Calculated properties

- β-Fe2O3: r2SCAN+U dE_g/dP -2.3 meV/GPa, theoretical band gap volume deformation potential 0.47 eV, theoretical slope of the minimum direct gap vs. ln(V/V0) 0.35 eV, log-log slope of magnetic moment versus volume 0.12, B 202 GPa; vs experiment: Fe2O3 (corundum type (alpha), R-3c): bulk modulus 207 GPa (single crystal, single-crystal XRD compression)